1. HfOF2 in R-3m: r2SCAN meta-GGA ΔH_f -3.84 eV per atom
2. cubic K₂SnCl₆ in Fm3̄m: r²SCAN+rVV10 average volume per atom 26.8 Å³ per atom [measured: volume = 27.45 Å³/atom (diffraction)]
3. LiAuBi in F4̄3m: r²SCAN, for the best-conducting or the mean polarisation lowest plasmon energy ħω_p (highest-conductivity or averaged polarization) 1.68 eV
4. Th₄RhPd in I422: r2SCAN meta-GGA total magnetic moment per atom 0.00 μB per atom
5. KCaPt₆B₂ in P6/mmm: DFT-LDA TD-DFT optical penetration depth δ_p at λ = 30.4 nm 12.6 nm, TD-DFT optical penetration depth δ_p at λ = 58.4 nm 5.8 nm, TDDFT reflectance at 30.4 nm 2.15 %, TDDFT reflectance at 58.4 nm 14.6 %
6. Cs₂SnBiAs in C2/m: HSE06 hybrid DFT computed minimum direct band gap 1.36 eV
7. hexagonal Li₂O₂: HSE06 hybrid DFT average volume per atom 8.0 Å³ per atom [measured: volume = 8.47 Å³/atom (diffraction)]
8. Rh2SiP2 in P63/mmc, element: Rh: r2SCAN meta-GGA avg. screening shift (Rh 3d5/2) 0.39 eV
9. Ba₃SiO₅ in I4/mcm: r²SCAN+rVV10 D_calc 5.84 g/cm3, energy relative to competing phases -10 meV per atom, cohesive energy E_c 6.09 eV per atom
10. BaTeO₃ in P2₁/m: HSE06, of the electrons alone, at long wavelengths linear birefringence 0.140, refraction index 1.860
11. Ti2Cu in I4/mmm: r2SCAN meta-GGA average volume per atom 15.2 Å³ per atom
12. Lu2HgO2Br4 in C2/m: an optimally tuned hybrid with spin-orbit coupling computed electronic band gap 4.87 eV
13. Cs₂VOF₅ in I4mm, gap: HSE06, wavelength: 247, thickness: 500: r²SCAN with independent particles and HSE06's gap high-frequency dielectric constant ε_∞ in the independent-particle approximation 2.53
14. ScCuAs₂ in P4/nmm: r²SCAN+rVV10 solar absorptance of a flat surface 42 %, negative of the ratio of the real to the imaginary part of the permittivity at 1550 nm 0.86, optical reflectivity at a wavelength of 1550 nm 71 %, difference in %R between polarizations (λ = 1550 nm) 40 points
15. TaSeS in Pm: r2SCAN meta-GGA D_calc 7.34 g/cm3, energy relative to competing phases -1 meV per atom, cohesive energy E_c 5.55 eV per atom, N(E_F) 0.56 per eV per atom
16. wulfenite (PbMoO₄) in I4₁/a: r²SCAN, of the electrons alone, at long wavelengths refraction index 2.242, linear birefringence 0.094 [measured: refractive index = 2.386 (at 633 nm), size of the birefringence = 0.122 (wulfenite, at 589 nm)]